{"formula": "Cu-Fe compound CuFe", "sg": "R-3m, no. 166", "case": "(11-20) facet, 4.9 Å slab", "xc": "CHGNet 0.3.0 (machine-learned potential)", "surface energy γ [J m⁻²]": 1.50}
{"formula": "indium aluminum antimonide (InAl2Sb3)", "sg": "Imm2, no. 44", "case": "(010) facet, 13.5 Å slab", "xc": "r2SCAN meta-GGA", "mean nearest-neighbour distance [angstrom]": 2.690, "film thickness (nucleus to nucleus) [angstrom]": 11.88, "smallest interatomic separation [angstrom]": 2.647}
{"formula": "ordered MoSe1.5Te0.5", "sg": "Cm, no. 8", "xc": "DFT-LDA", "mean atomic volume [Å³/atom]": 21.0}
{"formula": "sodium iodide (NaI)", "sg": "Fm-3m, no. 225", "case": "Te_I center, 12.5% Te substitution", "measured": "undoped NaI (Fm-3m): band gap 5.9 eV (at an uncertain temperature)", "xc": "DFT (PBEsol)", "theoretical maximum bandgap in the neighbourhood of the Fermi energy [eV]": 2.795, "theoretical energy separation between the highest filled and lowest empty states [eV]": 0.000}